DFT results

2H-SnS2 (P-3m1), +3% biaxial strain in the (0001) plane by r²SCAN+D3(BJ) → V/N 23.7 Å^3/atom
Li₂Ca₄HgCd (R3̄m) by PET-MAD-S 1.6 (machine-learned potential) → V/N 28.0 Å^3/atom
Tl₅RbCl₅Br (Pmmm), -2.4% biaxial strain in the (001) plane by PET-OMat-S (machine-learned potential) → V/N 35.0 Å^3/atom
CaPd₅ (P6/mmm) by r²SCAN → V/N 17.9 Å^3/atom [expt.: volume = 16.15 Å³/atom (diffraction)]